First-principles data

GGA-PBEsol run on Hf (hafnium metal) (space group Im-3m) finished: mean density of states in a window of roughly ±0.2 eV centred on EF = 1.794 states/eV per atom, Fermi-surface average of vF = 4.107 10⁵ m/s
r2SCAN meta-GGA run on zinc-blende GaSb (space group F-43m) (remark: doubtful) finished: crystallographic density Dx = 5.503 g/cc [measured: density = 5.62 g/cm³ (zincblende)]
r2SCAN meta-GGA run on Ir1 Mo1 Ru5 W1 (space group Amm2) finished: E_form = -0.15 eV per atom
HSE06@PBE run on ordered Sn₀.₅Si₀.₅O₂ (space group P2₁) finished: calculated bandgap = 4.28 eV
PBE+D3(BJ) run on Sn3S5Se (space group P3m1), -2.25% biaxial strain in the (0001) plane finished: strain perpendicular to the (0001) plane = 1.936 %
GGA-PBE run on Al1 As4 Ga5 P2 (space group R3), at 2 GPa finished: average electron effective mass = 0.09 m0
rev-vdW-DF2 run on Ge2BiSb3Te8 (space group Pm), +0.75% biaxial strain in the (001) plane finished: volume = 31.8 Å³ per atom
HSE06 hybrid DFT run on ordered HfS₀.₂₅Se₁.₇₅, 2D slab finished: calculated lowest direct bandgap = 1.405 eV
MEAM (force field) run on Pt (platinum), at 16 GPa finished: volume = 14.3 Å³ per atom [measured: Pt (Fm-3m) at ambient pressure: volume = 15.08 Å³/atom (diffraction)]
r2SCAN meta-GGA run on Fe1 In2 Ru1 (space group P4/mmm), at 6 GPa (remark: doubtful) finished: total magnetic moment per atom = 0.59 μ_B/atom
GGA-PBEsol run on B7 C1 Cr1 V1 (space group Pm) finished: lattice constant a = 4.724 angstrom, cell length b = 2.821 angstrom, c = 5.458 angstrom, crystallographic density Dx = 4.353 g/cc, average nearest-neighbor distance ⟨dNN⟩ = 1.790 angstrom, angle β between the conventional lattice vectors a and c = 90.58 degrees
Tersoff (force field) run on low cristobalite (silicon dioxide), +2% uniaxial strain along [001], other dimensions held finished: lowest optical-branch frequency at the BZ center (negative for an imaginary mode) = -41.04 cm⁻¹